r2SCAN+D3 gives LiN3 (space group C2/m) a cell parameter a of 5.488 Å, a lattice parameter b of 3.268 Å, a c-axis lattice parameter of 4.827 Å and an angle β between lattice vectors a and c of 104.59 °. Experimentally, it has a = 5.627, b = 3.319, c = 4.979 Å (on the paper's own axes).